We ran DFT (PBEsol) on FeHfBC (P4/nmm) (+3% biaxial strain in the (001) plane) (remark: not the ground state) and found that its lattice constant a is 3.388 angstrom, its lattice parameter c is 7.490 angstrom, its ρ is 9.934 g/cm3, its average nearest-neighbour interatomic distance is 1.832 angstrom, its shortest center-to-vertex distance in the Hf coordination polyhedron is 2.162 angstrom and its maximum first-shell bond length around hafnium is 2.404 angstrom. When Cu3AuAg2Zn8 (Pm) (at 2.5 GPa) is calculated with r2SCAN meta-GGA (remark: doubtful: the cell's symmetry or starting geometry may have kept it from a lower structure), the lattice constant a is 6.718 angstrom, the b-axis lattice constant is 4.237 angstrom, the lattice parameter c is 7.430 angstrom, the ρ is 9.465 g/cm3, the average nearest-neighbour interatomic distance is 2.489 angstrom and the shortest center-to-vertex distance in the Zn coordination polyhedron is 2.433 angstrom. When In$_6$ScCa (P4/mmm) is calculated with r2SCAN meta-GGA, the lattice constant a is 4.584 angstrom, the lattice parameter c is 9.187 angstrom, the ρ is 6.658 g/cm3 and the average nearest-neighbour interatomic distance is 3.202 angstrom. We ran rev-vdW-DF2 on SbF$_3$ (Ama2) and found that its lattice constant a is 7.174 angstrom, its ρ is 4.660 g/cm3 and its average nearest-neighbour interatomic distance is 2.019 angstrom. Experimentally, it has a = 7.26, b = 7.46, c = 4.95 Å (single crystal, single-crystal diffraction, on the paper's own axes) and a density of 4.4 g/cm³ (298 K). When FeMnGe (P6$_3$/mmc) (at 6 GPa) is calculated with DFT (PBEsol), the lattice constant a is 4.011 angstrom, the lattice parameter c is 4.898 angstrom, the ρ is 8.925 g/cm3, the average nearest-neighbour interatomic distance is 2.360 angstrom, the shortest center-to-vertex distance in the Fe coordination polyhedron is 2.316 angstrom and the maximum first-shell bond length around iron is 2.620 angstrom. Experiment gives FeMnGe (MnGeNi type, hexagonal, P63/mmc) at ambient pressure a = 4.104, c = 5.223 Å. We ran r2SCAN meta-GGA on Cu$_5$NiRu$_2$ (P3m1) and found that its lattice constant a is 2.584 angstrom, its lattice parameter c is 16.77 angstrom, its ρ is 9.912 g/cm3 and its average nearest-neighbour interatomic distance is 2.532 angstrom. When NiFe$_7$ (I4/mmm) is calculated with DFT (PBEsol), the lattice constant a is 3.954 angstrom, the lattice parameter c is 11.26 angstrom, the ρ is 8.481 g/cm3 and the average nearest-neighbour interatomic distance is 2.422 angstrom. When Zn$_3$Ni$_2$Hf$_2$ (C2/m) is calculated with r2SCAN meta-GGA, the lattice constant a is 8.849 angstrom, the b-axis lattice constant is 4.042 angstrom, the lattice parameter c is 6.224 angstrom, the ρ is 10.72 g/cm3, the average nearest-neighbour interatomic distance is 2.489 angstrom and the conventional-cell β is 111.1 degrees. We ran HSE06 hybrid DFT on ordered Cd$_{0.5}$Hg$_{0.25}$Zn$_{0.25}$Te (Cm) and found that its lattice constant a is 15.14 angstrom, its b-axis lattice constant is 4.560 angstrom, its lattice parameter c is 7.917 angstrom, its ρ is 6.175 g/cm3, its average nearest-neighbour interatomic distance is 2.753 angstrom and its conventional-cell β is 99.91 degrees. When Al$_3$NiCo$_4$ (P4mm) is calculated with DFT (PBEsol), the lattice constant a is 2.912 angstrom, the lattice parameter c is 10.93 angstrom, the ρ is 6.726 g/cm3 and the average nearest-neighbour interatomic distance is 2.392 angstrom. When MnFe6Co (P4/mmm) (+0.75% uniaxial strain along [001]) is calculated with DFT (PBEsol), the lattice constant a is 3.929 angstrom, the lattice parameter c is 5.626 angstrom, the ρ is 8.584 g/cm3, the average nearest-neighbour interatomic distance is 2.414 angstrom, the shortest center-to-vertex distance in the Co coordination polyhedron is 2.421 angstrom and the maximum first-shell bond length around cobalt is 2.421 angstrom. When Ga$_7$N$_2$As$_3$Sb$_2$ (R3m) is calculated with r2SCAN meta-GGA, the lattice constant a is 3.879 angstrom, the lattice parameter c is 67.67 angstrom, the ρ is 5.560 g/cm3, the average nearest-neighbour interatomic distance is 2.278 angstrom, the shortest center-to-vertex distance in the N coordination polyhedron is 1.931 angstrom and the maximum first-shell bond length around nitrogen is 1.946 angstrom. We ran r2SCAN+D3(BJ) on beta-GaTe (at 2 GPa) and found that its lattice constant a is 4.011 angstrom, its lattice parameter c is 16.35 angstrom, its ρ is 5.754 g/cm3, its average nearest-neighbour interatomic distance is 2.520 angstrom, its shortest center-to-vertex distance in the Te coordination polyhedron is 2.639 angstrom and its maximum first-shell bond length around tellurium is 2.639 angstrom. Experimentally, GaTe (GaS type, P63/mmc) at ambient pressure has a = 4.06, c = 16.96 Å. Experimentally, GaTe (monoclinic, C2/m) at ambient pressure has a density of 5.44 g/cm³. We ran DFT (PBEsol) on ordered Ga$_{0.25}$Al$_{0.75}$P (Pmm2) (+0.75% biaxial strain in the (100) plane) and found that its lattice constant a is 3.848 angstrom, its b-axis lattice constant is 7.789 angstrom, its lattice parameter c is 5.497 angstrom, its ρ is 2.767 g/cm3, its average nearest-neighbour interatomic distance is 2.370 angstrom and its shortest center-to-vertex distance in the Ga coordination polyhedron is 2.366 angstrom. When NbV$_2$TiO$_8$ (P2/m) is calculated with r2SCAN meta-GGA, the lattice constant a is 4.625 angstrom, the b-axis lattice constant is 2.971 angstrom, the lattice parameter c is 9.256 angstrom, the ρ is 4.839 g/cm3, the average nearest-neighbour interatomic distance is 1.945 angstrom and the conventional-cell β is 90.42 degrees. When PdTe (Fm-3m) is calculated with r2SCAN meta-GGA, the lattice constant a is 5.570 angstrom, the ρ is 8.993 g/cm3, the average nearest-neighbour interatomic distance is 2.785 angstrom, the shortest center-to-vertex distance in the Pd coordination polyhedron is 2.785 angstrom and the maximum first-shell bond length around palladium is 2.785 angstrom. As measured, PdTe (kotulskite, nickeline type, P63/mmc) has a density of 9.18 g/cm³.